rev-vdW-DF2 gives GaAl5N5Sb (P3m1, trigonal) (+2.25% equibiaxial strain in (0001), other strain components zero) (remark: doubtful: two programs disagree under rev-vdW-DF2) an E(ε) − E(0) of 14.29 meV atom⁻¹. DFT-r2SCAN predicts that Li2CaAg2As2 (R-3m, rhombohedral) has an E_f of -0.72 eV atom⁻¹. PET-OMat-S (machine-learned potential) predicts that MgNbNi2 (Fm-3m, cubic) has a B_0 of 144 GPa. rVV10 gives Hf2TaVS8 (P3m1, trigonal) an E_f of -1.33 eV atom⁻¹. DFT (LDA) predicts that Sr4In6O12S (I-43m, cubic) (remark: doubtful: it includes the strain energy of another functional's geometry) has an E_f of -2.04 eV atom⁻¹. rVV10 predicts that Pt5Se6Te4 (P-3m1, trigonal) has a B_0 of 57 GPa. DFT-r2SCAN predicts that Ti7CoCu8 (Pmm2, orthorhombic) (uniaxial [001] strain of +1.5%) has a volume per atom of 13.8 A^3/atom. DFT-r2SCAN gives Cs2NaCoC6N6 (Fm-3m, cubic) (remark: doubtful) a hole effective mass m_h* harmonically averaged over directions of 4.570 m0. DFT-r2SCAN gives Sn4SO7 (R3) (on the lattice of Pb4SO7) (remark: doubtful: the gap is so narrow that the bands may be crossed or inverted) a calculated lowest direct bandgap of 0.281 eV. PBEsol+DMFT gives CoPt5 (P4/mmm, tetragonal) a largest local d moment surviving at long times in the paramagnet of 1.384 μB, a largest equal-time local magnetic moment of any d shell of 1.830 μB and a mass enhancement factor of 1.941. MACE-MPA-0 (machine-learned potential) gives NiAuIn3 (P2/m) (remark: without LO-TO splitting) an ω_max(Γ) of 166 cm^-1. DFT (LDA) predicts that O'3-NaNiO2 (C2/m) (+1.5% biaxial strain in the (001) plane, other dimensions held) has a DOS near E_F (about ±0.2 eV) of 0.358 states/eV per atom, an average Fermi velocity of 1.432 10⁵ m/s, a near-E_F spin polarization of 91.79 %, a maximum spin magnetic moment on a single atom of 0.689 μB, an E(ε) − E(0) of 4.914 meV atom⁻¹ and an avg. in-plane stress (+ = tension) of 5.467 GPa. In experiments on unstrained NaNiO2 (monoclinic Jahn-Teller distorted layered structure, C2/m), the ordered moment is 1 μB (powder, for Ni, neutron diffraction).